Compound & Symmetry & System & experiment & Method & Remark & Result \\
\hline
Sr2SnSe5 & #18 & - & - & B3LYP & - & calculated band-gap energy 2.15 eV \\
BaSnS2 & #14 & geometry from r2SCAN plus rVV10 nonlocal correlation & band gap = 2.4 eV (monoclinic) & G0W0@r²SCAN & - & calculated band-gap energy 2.83 eV \\
Eu3In2P4 & Pnnm & - & - & AM05 & - & E_form -0.88 eV per atom \\
Tl3AsS4 fangite & - & - & band gap = 1.8 eV & MS2 & - & calculated band-gap energy 1.89 eV \\
CsSmGeSe4 & P212121 & - & - & r²SCAN+rVV10 & - & E_form -1.37 eV per atom \\
monoclinic europium(III) phosphate & - & - & - & HSE06 & - & calculated Eg^dir 2.95 eV \\
ScAu2 & #139 & - & a = 3.508, c = 8.725 Å (MoSi2 type) & optB88-vdW & - & lattice parameter a 3.562 Å; cell parameter along the c axis 8.793 Å \\
rutile lead(IV) oxide & - & - & a = 4.946, c = 3.379 Å (rutile) & rVV10 & - & lattice parameter a 5.077 Å; cell parameter along the c axis 3.500 Å \\
1T-tin(IV) sulfide & - & - & static permittivity = 6.2 (along c) & PBE & - & static dielectric constant κ 12.0 \\
A15 triniobium aluminide & #223 & - & formation enthalpy = -77 kJ/mol (powder, 298 K, Knudsen effusion vapour pressure) & PBE0 & - & E_form -0.26 eV per atom \\
spinel magnesium chromite & - & - & - & vdW-DF3-opt2 & in its own antiferromagnetic order & magnetic moment per atom 0.00 μ_B/atom \\
potassium magnesium carbonate & #166 & - & a = 5.154, c = 17.288 Å (single crystal, synchrotron single-crystal XRD) & HSEsol & - & lattice parameter a 5.112 Å; cell parameter along the c axis 17.180 Å \\
CoBr2 & P-3m1 & - & - & BEEF-vdW & - & effective isotropic shear modulus μ 7.98 GPa; Young's modulus (isotropic average) 20.7 GPa; effective isotropic Poisson ratio 0.296; elastic stiffness constant C11 52.3 GPa; elastic stiffness constant C12 20.5 GPa; elastic stiffness constant C13 5.4 GPa \\
green phase BaDy2CuO5 & - & - & volume = 13.81 Å³/atom (diffraction) & r2SCAN & - & average volume per atom 13.6 Å3/atom \\
cesium hydroxide & #36 & - & - & r²SCANh & - & lattice parameter a 4.321 Å; b-axis length 11.410 Å; cell parameter along the c axis 4.495 Å \\
K3SbS4 & Cmc21 & - & - & r2SCAN & the highest of several in any direction & longitudinal-optical (LO) phonon frequency at the Brillouin zone center 389 cm^-1 \\